DFT results

According to MACE-MPA-0 (machine-learned potential), monoclinic Ca2CeAgS4 (space group P2/m) (remark: without LO-TO splitting) has a top optical phonon of 266 cm⁻¹.
At the rVV10 level, tetragonal BNH2 (space group P43212) (remark: without LO-TO splitting) shows a top optical phonon of 3476 cm⁻¹. Experimentally, BNH2 (P43212) has a highest zone-centre phonon of 3442 cm⁻¹ (105 K, ATR infrared spectroscopy).